Computed values

Q: What does phonons alone in PBEsol, at 300 K give for α-ThSi2-type lanthanum disilicide?
A: The electron mean free path at 300 K is 6.3 nm.

Task: estimate the r2SCAN meta-GGA result for CrB-type PtTh.
Answer: reflectance at a wavelength of 58.4 nm from time-dependent density functional theory 8.8 %, reflectance at a wavelength of 30.4 nm from time-dependent density functional theory 1.79 %, absorption length at 58.4 nm (TDDFT) 7.6 nm and absorption length at 30.4 nm (TDDFT) 16.9 nm

Task: estimate the r2SCAN with independent particles and HSE06's gap, at long wavelengths result for GeBrCl4 in P-3 (gap: HSE06, wavelength: 589, thickness: 500).
Answer: index of refraction n(λ → ∞) at the independent-particle level 1.62 and Δn(ω→0) in the IPA 0.099

Measurements on SnS (orthorhombic, Pnma) find an electron mass of 0.45 m_e (density-of-states).
Q: What does r2SCAN meta-GGA give for tin monosulfide (SnS) in P2_13, No. 198?
A: The conduction-band effective mass is 0.59 mₑ.

Q: What does r2SCAN with spin-orbit coupling give for AlBaHPb in P3m1, No. 156?
A: The valence-band-edge valley splitting calculated with r²SCAN is 0.000 meV.

Measurements on BiOBr (P4/nmm) find a formation enthalpy of -297 kJ/mol.
Task: estimate the HSE06+D3 result for tetragonal bismuth oxybromide.
Answer: formation energy per atom -1.17 eV atom⁻¹

Task: estimate the DFT (PBEsol) result for Ba2HgPd in Amm2, No. 38.
Answer: ω_log 5.7 meV, intrinsic London penetration depth 74 nm, ξ_clean 1238 nm and λ × mean-squared phonon energy 24 meV²

Task: estimate the r2SCAN+rVV10 result for AlGeNa in P4/nmm, No. 129.
Answer: mass per unit volume 3.26 g/cm3, energy relative to competing phases -120 meV per atom, E_coh per atom 3.23 eV atom⁻¹ and density of states at the Fermi level 0.10 per eV per atom

Q: What does r2SCAN+rVV10 give for NdSbTe3Y in Pmm2, No. 25?
A: The cell volume per atom is 29.2 Å³/atom.

Q: What does rev-vdW-DF2 give for N3OsSr2 in Imm2, No. 44?
A: The mass per unit volume is 7.00 g/cm3, the energy relative to competing phases is -16 meV per atom and the density of states at the Fermi level is 0.07 per eV per atom.

When Pr3TiSb5 (P63/mcm) is measured, the volume is 26.33 Å³/atom (295 K, diffraction).
Task: estimate the r2SCAN+rVV10 result for Pr3TiSb5 in P63/mcm.
Answer: cell volume per atom 27.0 Å³/atom

Q: What does r2SCAN+rVV10, from the optical spectrum give for shandite-type Pd3S2Tl2?
A: The intraband plasma energy ħω_p is 2.93 eV.